{"formula": "Ag9Ga2Sn", "sg": "P-3", "case": "neutral Sn interstitial, 36-atom cell", "xc": "r²SCAN", "remark": "doubtful: the cell, or its vacuum, may be too small for this result", "density of states within about 0.4 eV of the Fermi level [states/eV per atom]": 0.278}
{"formula": "Na2LiAlH6", "sg": "Fm-3m", "case": "Zn substituting for Li, 1 in 4", "xc": "mBJ", "calculated widest gap near the Fermi level [eV]": 3.948, "calculated gap between filled and empty levels [eV]": 0.000}
{"formula": "SiGeC2 (110) surface", "sg": "P4/mmm, No. 123", "case": "8.5 Å film", "xc": "GGA-PBEsol", "remark": "doubtful", "density of states within about 0.2 eV of the Fermi level [states/eV per atom]": 0.372}
{"formula": "BaSrHf2O6", "sg": "I-42m", "case": "(100) surface, 8.7 Å film", "xc": "MACE-MPA-0 (machine-learned potential)", "surface energy [J/m2]": 1.20}
{"formula": "β-Ge3N4", "sg": "P63/m", "case": "(0001) surface, 7.7 Å film", "xc": "PBE0@PBE", "electron affinity [eV]": 4.36}
{"formula": "PdCo2Si6 (10-10) surface", "sg": "P-3m1, No. 164", "case": "13.1 Å film", "xc": "GGA-PBEsol", "density of states within about 0.2 eV of the Fermi level [states/eV per atom]": 0.364}
{"formula": "Pt2Pd2Se4Te3S", "case": "sheet", "xc": "GGA-PBEsol", "remark": "doubtful: it includes the strain energy of another functional's geometry", "energy of formation [eV/atom]": -0.19}
{"formula": "Ge2Sb4SeTe7", "sg": "Cm", "xc": "r2SCAN+rVV10", "lattice constant a [Å]": 27.93, "lattice constant b [Å]": 4.214, "lattice constant c [Å]": 7.289, "density [g/cm³]": 6.234, "mean distance to the nearest neighbour [Å]": 2.943, "β of the conventional cell [°]": 94.91}
{"formula": "tantalum carbide", "case": "(110) film, about 8 Å thick", "xc": "PW91", "calculated band gap [eV]": 0.00}
{"formula": "TiSiC2", "sg": "P63mc", "xc": "GGA-PBE", "elastic constant C33 [GPa]": 354.4, "elastic constant C44 [GPa]": 39.18, "Poisson's ratio (Hill average)": 0.316, "longitudinal speed of sound in a polycrystal [km/s]": 8.940, "transverse speed of sound in a polycrystal [km/s]": 4.639, "elastic Debye temperature [K]": 678.5}
{"formula": "InGa2N3", "sg": "Cmc21", "case": "(100) surface, 9.9 Å film", "xc": "HSE06@PBE", "calculated band gap [eV]": 2.32}
{"formula": "NbTi (100) surface", "sg": "Cmmm, No. 65", "case": "4.8 Å film", "xc": "rev-vdW-DF2", "work function [eV]": 3.77}
{"formula": "Hg2ZnTe2S", "sg": "Cm", "xc": "PET-MAD-S 1.6 (machine-learned potential)", "shear modulus (Hill average) [GPa]": 17.00, "Young's modulus (Hill average) [GPa]": 45.46, "highest zone-centre vibration of the computed cell [cm⁻¹]": 288.1, "energy of mixing from Hg2ZnTe3 and Hg2ZnS3 in the Imm2 structure [meV/atom]": 20.91, "Poisson's ratio (Hill average)": 0.337, "longitudinal speed of sound in a polycrystal [km/s]": 3.135}
{"formula": "WC-type tantalum nitride (11-20) surface", "case": "10.3 Å film", "xc": "GGA-PBE", "surface energy [J/m2]": 3.08}
{"formula": "AgSb", "sg": "P4/mmm, No. 123", "xc": "PET-OMat-S (machine-learned potential)", "volume [Å³/atom]": 23.1}
{"formula": "Ti3NbLi4", "sg": "Im-3m, No. 229", "xc": "GGA-PBEsol", "remark": "doubtful: the cell and its end members may not have kept one structure", "energy of mixing from NbLi and TiLi in the Pm-3m structure [meV/atom]": -10.75}
{"formula": "Cd3CoSe4", "sg": "Amm2", "xc": "GGA-PBE", "density [g/cm³]": 5.357, "mean distance to the nearest neighbour [Å]": 2.547, "lattice constant a [Å]": 4.267, "lattice constant b [Å]": 8.553, "lattice constant c [Å]": 12.10, "mean distance from Se to its 4 nearest neighbours [Å]": 2.621}
{"formula": "cubic lithium bismuthide", "case": "lead substitutional on lithium (Pb_Li) (next to 4 Bi and 4 Li), 1 in 24", "xc": "GGA-PBEsol", "substitution energy [eV]": 2.13}
{"formula": "pyrite-type TiO2", "sg": "Pa-3", "expt.": "TiO2 (P42/mnm): volume 10.39 Å³/atom (300 K, diffraction)", "xc": "rigid-ion Morse (force field)", "volume [Å³/atom]": 9.9}
{"formula": "Ta2As3P (010) surface", "sg": "Cm, No. 8", "case": "10.0 Å film", "xc": "GGA-PBEsol", "work function [eV]": 4.63}
{"formula": "AlScGaN3 (110) surface", "sg": "I4mm, No. 107", "case": "6.5 Å film", "xc": "vdW-DF", "remark": "doubtful: it includes the strain energy of another functional's geometry", "surface energy [J/m2]": 0.91}
{"formula": "PtAu (10-10) surface", "sg": "R-3m, No. 166", "case": "6.5 Å film", "xc": "r²SCAN", "work function [eV]": 5.57}
{"formula": "LiAg", "sg": "R-3m, No. 166", "xc": "GGA-PBE", "resistivity times mean free path, ρλ (along c) [10⁻¹⁶ Ω m²]": 10.31}
{"formula": "Zr4AgCu", "sg": "C2/m", "case": "(100) surface, 5.7 Å film", "xc": "DFT-LDA", "remark": "doubtful: it includes the strain energy of another functional's geometry", "surface energy [J/m2]": 2.42}